Calculated properties

We ran PBEsol on a slab model of the (110) surface of HfTiMnRh (~9 Å thick) and found that its magnetic moment per atom is 0.2 μB per atom.
We ran r2SCAN on a neutral O vacancy (4-fold site) in Ba2BiNbO6 [I4/m] (40-atom cell) and found that its mean radial displacement of the defect's first coordination shell (positive outward) is -0.134 angstrom and its largest displacement of a host atom is 0.479 angstrom.
When RbGeF₂Cl [P2₁/m] is calculated with PBEsol, the K0 is 11 GPa.
We ran HSE06+D3(BJ) on a Te atom occupying a S lattice site (site 1 of 3) in Hf₅S₃Se₇ [P3m1] (1/9 substitution) and found that its computed maximum bandgap in the neighbourhood of the Fermi energy is 1.100 eV and its computed energy of the lowest unoccupied state relative to the highest occupied state is 1.100 eV.
We ran EAM (force field) on a (110)-oriented AuAg₄ surface [I4/mmm] (4.1 Å thick) and found that its E_surf is 1.0 J/m^2.
We ran r2SCAN on K₄As₃PH₄ [P1] (remark: doubtful: it includes the strain energy of another functional's geometry) and found that its ΔH_mix relative to KPH (P1) and KAsH (P1) is 3.183 meV/atom.
When a (100)-oriented TiVAl₂ surface [I4/mmm] (5.8 Å thick) is calculated with r²SCAN+SOC (remark: doubtful: the cells may be in different spin or electronic states, so their differences needn't come from the stated change), the work function Φ is 4.2 eV.
We ran HISS+SOC on Ga₃AlPAs₃ [P3m1] and found that its computed energy gap is 1.9 eV.
When a (100)-oriented MgCoGe surface [P4/nmm] (13.4 Å thick) is calculated with HISS, the computed energy gap is 0.0 eV.
When a (100)-oriented Pd₄Au₃Sn surface [I4/mmm] (6.3 Å thick) is calculated with r2SCAN, the mean nearest-neighbour distance is 2.738 angstrom, the extent of the slab's atomic coordinates along the surface normal is 4.526 angstrom and the shortest interatomic contact is 2.666 angstrom.
When neutral antisite K on the Pb sublattice in K₂PbHfSe₄ [P2/m] (supercell of 32 atoms) is calculated with DD-RSH-CAM (remark: doubtful), the net spin magnetization integrated over the cell is 0.000 μ_B and the largest local spin magnetic moment μ_spin is 0.000 μ_B.
We ran r²SCAN+rVV10+SOC on a neutral vanadium monovacancy (next to 2 S, 2 Se and 8 V) in V₅Se₂S₂ [C2/m] (supercell of 27 atoms) and found that its density of states within about 0.4 eV of the Fermi energy is 0.711 states/eV per atom.
When a Ti atom occupying a Mo lattice site in ZrNbMoN₃ [P3̄m1] (1/8 substitution) is calculated with HSE06, the substitution energy is -4.0 eV.
When a Te atom occupying an As lattice site (site 2 of 2) in In₄As₃Sb [P4̄m2] (1/12 substitution) is calculated with BLYP, the computed energy of the lowest unoccupied state relative to the highest occupied state is 0.000 eV.
We ran TM on neutral antisite Rh on the Pd sublattice in Y₄Rh₃Pd [P4/mmm] (32 atoms per supercell, pure elements as reference) (remark: doubtful: it includes the strain energy of another functional's geometry) and found that its energy of formation is 0.1 eV.
When Al substituting for Pb (site 3 of 5) in Pb5CdSe3Te3 [Pmm2] (1 in 10) is calculated with optPBE-vdW (remark: doubtful: it includes the strain energy of another functional's geometry), the substitution energy is 0.4 eV.
We ran LDA on a (010)-oriented Ca₂ScBiO₆ surface [P2₁/c] (11.5 Å thick) and found that its E_vac − E_VBM is 6.4 eV.
We ran r2SCAN on RbZn₄As₃ [P4/mmm] and found that its cell parameter a is 4.150 angstrom and its unit cell dimension c is 10.40 angstrom. Experimentally, it has a = 4.171, c = 10.355 Å (200 K, diffraction).
We ran r2SCAN on a neutral Pt vacancy (next to 3 Mo and 9 Pt) in MoPt5 [P-62m] (36-atom cell) and found that its mean radial displacement of the defect's first coordination shell (positive outward) is -0.052 angstrom and its largest displacement of a host atom is 0.107 angstrom.
When the (010) surface of Cd4HgSeTe4 [Cm] (4.5 Å film) is calculated with r²SCAN+D3(BJ)+SOC (remark: doubtful: it includes the strain energy of another functional's geometry), the E_surf is 0.3 J/m^2.
When a Cr atom occupying a Mn lattice site in LiMnO₄ [Cmcm] (25% Cr doping) is calculated with PBEsol, the net spin magnetization integrated over the cell is 0.998 μ_B and the largest local spin magnetic moment μ_spin is 0.254 μ_B.
When MnSnF₆ [P1̄] is calculated with BEEF-vdW, the largest local spin magnetic moment μ_spin is 4.593 μ_B.
When a (010)-oriented Pb₃S₂Te surface [C2/c] (13.0 Å thick) is calculated with BLYP (remark: doubtful: it includes the strain energy of another functional's geometry), the E_surf is 0.0 J/m^2.
When MgLaIr₂Ge₂ [P3̄m1] is calculated with r2SCAN, the ΔEf is -0.7 eV atom⁻¹.
We ran SCAN+rVV10 on the (110) surface of WAgCu [I4mm] (13.5 Å film) and found that its work function Φ is 4.5 eV.
We ran r²SCAN+rVV10 on a neutral Ir monovacancy in YIrZn₄ [F4̄3m] (supercell of 24 atoms) (remark: doubtful) and found that its net spin magnetization integrated over the cell is 0.978 μ_B.
We ran EV93 on a 2D slab of Sr₂ZnO₂I₂ [I4/mmm] (N = 2 layers) and found that its hole conductivity effective mass (directional harmonic mean) is 0.511 m0.
When InAlBP3 [Pmn21] is calculated with LDA, the electron effective mass is 0.35 m0.
When MoSSe [Pnnm] is calculated with B3PW91, the E_onset (α = 10 μm⁻¹) is 2.622 eV, the reflectivity at 589 nm is 33.95 %, the index of refraction at 589 nm is 3.792, the imaginary refractive index (589 nm) is 0.000, the index of refraction at 193 nm is 2.512 and the imaginary refractive index (193 nm) is 2.787.
We ran HSEsol on a (001)-oriented BeP₂ surface [P4₁2₁2] (12.7 Å thick) and found that its computed energy gap is 2.1 eV.
We ran PBEsol on a (010)-oriented double perovskite La₂ZnTiO₆ surface (8.4 Å thick) and found that its electron affinity (EA) is 2.8 eV.
When MgLa₃Al₂ [P4/mmm] is calculated with r2SCAN, the density of states within about 0.4 eV of the Fermi energy is 0.674 states/eV per atom.